[r²SCAN] indium(III) nitride (10-10), 6.1 Å slab: computed band gap = 0.8 eV [measured: bulk InN (P63mc): band gap 0.7 eV (photoluminescence)]
[GGA-PBE] In2AsSb in P-4m2, Al substituting for In, 1 in 16: computed gap between filled and empty levels = 0.000 eV
[GGA-PBEsol] PtNiAl2 (1 0 0) in P21, 9.5 Å slab: surface energy = 1.8 J/m2
[LDA] rock-salt hafnium monocarbide (1 1 0) in Fm-3m, 4.9 Å slab: density of states within about 0.2 eV of the Fermi level = 0.485 states/eV per atom
[GGA-PBEsol] AlGaN2 (1 0 0) in P-4m2, 7.9 Å slab: computed smallest direct gap = 2.171 eV
[r²SCAN] molybdenum(VI) oxide-II (remark: doubtful: it includes the strain energy of another functional's geometry): formation energy = -2.1 eV/atom [measured: MoO3 (orthorhombic, Pnma): formation enthalpy -745 kJ/mol (298 K)]
[HSEsol] SrPb2MgNb2O9 in P-3m1: computed band gap = 4.1 eV
[BLYP] PdNi5Al6 (0 0 1) in C2/m, 18.4 Å slab: computed band gap = 0.0 eV